{"formula": "ZrSn3S8", "sg": "C2/m", "case": "+0.5% uniaxial strain along [010]", "xc": "optB88-vdW", "ΔE vs. the undeformed cell [meV/atom]": 0.202, "uniaxial stress (tension positive) [GPa]": 0.541}
{"formula": "WTi₃Se₄Te₄", "sg": "P3m1, trigonal", "case": "constrained to the WMo₃Se₄Te₄ lattice", "xc": "rVV10", "average nearest-neighbor distance [angstrom]": 2.657, "average distance from the Ti site to its 6 nearest neighbors [angstrom]": 2.708}
{"formula": "Hf₂ZrCr₂N₅", "sg": "R3m, rhombohedral", "case": "+0.5% isotropic strain within the (0001) plane", "xc": "TPSS", "calculated band-gap energy [eV]": 0.00}
{"formula": "La₂ReO₅", "sg": "P4/n, tetragonal", "xc": "PBE", "harmonic mean of the directional hole effective masses [mₑ]": 2.109}
{"formula": "AlAs", "case": "[111] axis strained uniaxially by -1.5%", "xc": "MACE-MPA-0 (machine-learned potential)", "remark": "without LO-TO splitting", "maximum zone-center phonon frequency (no LO-TO splitting) [cm^-1]": 335, "measured": "unstrained AlAs (zinc blende, F-43m): highest zone-centre phonon 363 cm⁻¹ (Raman)"}
{"formula": "antiperovskite Mn₃GaC", "sg": "Pm3̄m, cubic", "case": "NM calculation", "xc": "PBE", "mean atomic volume [Å³/atom]": 10.8, "measured": "Mn3GaC (Pm-3m): volume 11.83 Å³/atom (diffraction)"}
{"formula": "KBiSn₂O₆", "sg": "P4/mmm, tetragonal", "xc": "SCAN", "electron band mass [mₑ]": 0.38}
{"formula": "Ti6AlSiC4", "sg": "P-6m2", "case": "-3% uniaxial strain along [11-20], other dimensions held", "xc": "PET-OMAD-S (machine-learned potential)", "ΔE vs. the undeformed cell [meV/atom]": 11.57, "uniaxial stress (tension positive) [GPa]": -10.53}
{"formula": "Zn3S2Se", "sg": "C222", "case": "+2.4% uniaxial strain along [010]", "xc": "Stillinger-Weber (force field)", "remark": "doubtful: it relaxed to a cell whose proportions differ from the given one's by over 8%", "mean atomic volume [Å³/atom]": 19.7}
{"formula": "cubic Li₃Bi", "sg": "Fm3̄m, cubic", "case": "[111] axis strained uniaxially by -1.5%", "xc": "PBEsol", "harmonic mean of the directional hole effective masses [mₑ]": 0.185, "ΔE vs. the undeformed cell [meV/atom]": 1.434, "uniaxial stress (tension positive) [GPa]": -1.406}
{"formula": "CuPb4Se4S4", "sg": "R3m", "case": "+1.2% biaxial strain in the (0001) plane", "xc": "PBE", "mean atomic volume [Å³/atom]": 28.0}
{"formula": "MoCo₂NiSi₈", "sg": "R3m, rhombohedral", "xc": "SevenNet-l3i5 (machine-learned potential)", "enthalpy of formation [eV atom⁻¹]": -0.40}
{"formula": "ordered In₀.₇₅Ga₀.₂₅P₀.₇₅Sb₀.₂₅", "sg": "Pm, monoclinic", "case": "[010] axis strained uniaxially by +1%", "xc": "rSCAN", "mean atomic volume [Å³/atom]": 26.5}
{"formula": "chalcopyrite AgInS2", "sg": "I-42d", "xc": "r2SCAN", "harmonic mean of the directional hole effective masses [mₑ]": 0.360}
{"formula": "TiN", "xc": "PBE", "density of states within about 0.2 eV of the Fermi energy [states/eV per atom]": 0.426, "⟨v_F⟩ [10⁵ m/s]": 6.993}
{"formula": "Ba2MnNiO6", "sg": "P4/mmm", "case": "+1% uniaxial strain along [110]", "xc": "PBE", "density of states within about 0.2 eV of the Fermi energy [states/eV per atom]": 0.956, "spin polarization around the Fermi energy [%]": 2.40, "largest atomic spin magnetic moment [Bohr magnetons]": 2.408, "ΔE vs. the undeformed cell [meV/atom]": 0.735, "uniaxial stress (tension positive) [GPa]": 1.827}
{"formula": "MnCo2Cr2O8", "sg": "C2/m", "xc": "PBE+U", "mean atomic volume [Å³/atom]": 10.7}
{"formula": "Fe₂Pt₃Ni₃", "sg": "P4mm, tetragonal", "case": "[001] axis strained uniaxially by +1%", "xc": "PBEsol", "remark": "doubtful", "density of states within about 0.2 eV of the Fermi energy [states/eV per atom]": 1.700, "spin polarization around the Fermi energy [%]": -26.76, "ΔE vs. the undeformed cell [meV/atom]": 147.9, "uniaxial stress (tension positive) [GPa]": 7.319}
{"formula": "Cs₂In₂Cr₂O₇", "sg": "P3̄1m, trigonal", "xc": "r2SCAN", "net spin moment [μ_B/atom]": 0.46}
{"formula": "spinel CdCr₂S₄", "sg": "Fd3̄m, cubic", "xc": "HSEsol", "calculated band-gap energy [eV]": 1.85, "measured": "optical gap 1.57 eV (spinel, absorption edge)"}
{"formula": "ordered Sc₀.₂₅Al₀.₇₅N", "sg": "Pm3̄m, cubic", "case": "[110] axis strained uniaxially by +3%", "xc": "PET-MAD-S 1.6 (machine-learned potential)", "mean atomic volume [Å³/atom]": 9.3}
{"formula": "TiTa₃NbC₅", "sg": "R3m, rhombohedral", "case": "+0.75% isotropic strain within the (101̄0) plane", "xc": "PBE", "mean atomic volume [Å³/atom]": 11.2}
{"formula": "face-centered cubic Ti", "case": "under 2 GPa pressure", "xc": "PBE", "mean atomic volume [Å³/atom]": 17.1, "measured": "Ti (P63/mmc) at ambient pressure: volume 17.64 Å³/atom (diffraction)"}
{"formula": "Ge7Si", "sg": "C2/m", "case": "-0.5% biaxial strain in the (001) plane", "xc": "HSE06@PBE", "calculated band-gap energy [eV]": 0.70}